Simulation summary

Q: What does r2SCAN meta-GGA give for LiCaN (Pnma)?
A: The lattice constant a is 8.493 Å, the lattice constant b is 3.647 Å and the lattice constant c is 5.513 Å.
In the lab, it shows a = 8.471, b = 3.676, c = 5.537 Å (single crystal, single-crystal diffraction, on the paper's own axes).

Task: estimate the vdW-DF-C09 result for a (100)-oriented Co2AgCu4 surface (C2/m) (5.3 Å thin film).
Answer: net magnetic moment 0.51 μB/atom

Task: estimate the DFT (PBEsol) result for a (10-10)-oriented wurtzite GaN surface (P6_3mc) (5.5 Å thin film).
Answer: mean distance to the nearest neighbour 1.845 Å, distance between the film's outermost nuclei 3.653 Å and shortest distance between two atoms 1.819 Å

Task: estimate the PBE+D3(BJ) result for HfSeTe (P3m1).
Answer: formation energy -1.07 eV/atom

Q: What does DFT-LDA give for a neutral W interstitial in WMoSe2Te2 (P3m1) (under +2.25% of biaxial strain in the (0001) plane, 24-atom cell) (remark: doubtful)?
A: The net spin moment of the cell is 0.025 μB and the largest spin moment on one atom is 0.013 μB.

Task: estimate the r²SCAN+D3(BJ) result for ordered Sr0.375Ca0.625 (I4/mmm).
Answer: volume 46.9 Å³/atom

Task: estimate the DFT (PBE) result for a (11-20)-oriented RhCu surface (P-6m2) (8.0 Å thin film).
Answer: calculated band gap 0.00 eV

Task: estimate the r²SCAN+rVV10 result for a free-standing 2D crystal of ordered SnS0.5Se0.5 (Amm2) (3-layer-thick film) (remark: doubtful).
Answer: hole mass (harmonic mean over directions) 0.120 m_e

Task: estimate the EAM (force field) result for a (100)-oriented Fe3Ni2 surface (C2/m) (11.3 Å thin film).
Answer: surface energy 1.94 J/m2

Task: estimate the EAM (force field) result for a (001)-oriented Cu5Al surface (P2/m) (6.3 Å thin film).
Answer: surface energy 1.30 J/m2

Task: estimate the optB88-vdW result for the (100) surface of MnP-type PdGe (Pnma) (8.6 Å film).
Answer: density of states within about 0.2 eV of the Fermi level 0.390 states/eV per atom

Q: What does MACE-MPA-0 (machine-learned potential) give for a (100)-oriented CoNiB2 surface (C2/m) (7.2 Å thin film)?
A: The surface energy is 2.27 J/m2.

Q: What does SevenNet-l3i5 (machine-learned potential) give for a neutral Al-on-P antisite defect (Al_{P}) in AlPS2Se2 (P-4) (24-atom cell, μi = μi(pure element)) (remark: doubtful: it includes the strain energy of another functional's geometry)?
A: The formation energy is -0.43 eV.

Q: What does r2SCAN meta-GGA give for a (001)-oriented B1 InN surface (4.7 Å thin film)?
A: The density of states within about 0.2 eV of the Fermi level is 0.114 states/eV per atom.

Q: What does PBE0@PBE give for Na6SnWO8 (P2)?
A: The calculated widest gap near the Fermi level is 5.226 eV and the calculated gap between filled and empty levels is 5.226 eV.

Q: What does PET-OMAD-S (machine-learned potential) give for Sb2Ga2YN5 (I-4m2)?
A: The formation energy is -0.09 eV/atom.

Q: What does SevenNet-0 (machine-learned potential) give for the (010) surface of NbAs2 (C2/m) (5.1 Å film)?
A: The surface energy is 1.25 J/m2.

Q: What does DFT (PBE) give for a Se atom occupying an I lattice site (Se_{I}) in Na3Cl2I (P-3m1) (1-in-4 replacement) (remark: doubtful: the moment doesn't fit the electron count, so bands are partly filled on this k-mesh)?
A: The net spin moment of the cell is 0.778 μB and the largest spin moment on one atom is 0.250 μB.

Q: What does DFT (PBEsol) give for AuZnPt4 (Pm)?
A: The lattice constant a is 4.759 Å, the lattice constant b is 4.617 Å, the lattice constant c is 4.763 Å, the density is 19.09 g/cm³, the mean distance to the nearest neighbour is 2.735 Å and the mean distance from Zn to its 12 nearest neighbours is 2.775 Å.

Q: What does SevenNet-0 (machine-learned potential) give for Au2Cu3Al5 (C2/m)?
A: The volume is 15.5 Å³/atom.

Q: What does PBE+D3 give for the (0001) surface of β-Ge3N4 (P63/m) (4.7 Å film)?
A: The calculated band gap is 0.41 eV.

Q: What does DFT (PBEsol) give for ordered Al0.25In0.75P0.25As0.75 (Pm)?
A: The density is 5.006 g/cm³, the mean distance to the nearest neighbour is 2.506 Å, the lattice constant a is 6.877 Å, the lattice constant b is 4.186 Å, the lattice constant c is 7.225 Å and the β of the conventional cell is 90.06 °.

Q: What does DFT (PBE) give for a (11-20)-oriented CoPd surface (R-3m) (9.4 Å thin film)?
A: The density of states within about 0.2 eV of the Fermi level is 1.256 states/eV per atom, the spin polarisation near the Fermi level is -75.90 % and the largest spin moment on one atom is 2.084 μB.

Task: estimate the r2SCAN meta-GGA result for a sheet of 3R-MoS2 (R3m) (2 layers) (remark: doubtful).
Answer: electron affinity 4.29 eV
When MoS2 (P63/mmc) is measured, the electron affinity is 4 eV.